Computed values

## K2AgAuCl6 (C2/m, #12)
HSE06 results
calculated band-gap energy: 1.00 eV

## GeSb2O6 (P312, #149)
HSE06 results
calculated band-gap energy: 2.78 eV

## Li5Nb3O6F3 (P-62m, #189)
r2SCAN results
calculated band-gap energy: 0.00 eV

## TlBiO2 (R-3m, #166)
HSE06 results
calculated band-gap energy: 0.29 eV

## PbSn5O6 (P4mm)
HSE06 results
calculated band-gap energy: 0.98 eV

## SrAl2O4 (I-4, #82)
HSE06 results
calculated band-gap energy: 6.09 eV
observed: SrAl2O4 (P21): band gap = 6.5 eV

## Y12Ni5Ga2 (Imm2, #44)
r2SCAN results
calculated band-gap energy: 0.00 eV

## LiCdI3 (R3m)
HSE06 results
calculated band-gap energy: 2.71 eV

## Rb3CuSnO5 (P2_1/m, #11)
HSE06 results
calculated band-gap energy: 2.82 eV

## BiOF (Cccm)
HSE06 results
calculated band-gap energy: 4.49 eV
observed: BiOF (P4/nmm): band gap = 3.93 eV (powder, diffuse reflectance)

## NaSbS2 (Fdd2, #43)
HSE06 results
calculated band-gap energy: 1.66 eV
observed: NaSbS2 (monoclinic, C2/c): band gap = 1.73 eV (powder, 300 K, UV-Vis diffuse reflectance)

## Na2SrTiO4 (I-42m, #121)
r²SCANh results
calculated band-gap energy: 5.55 eV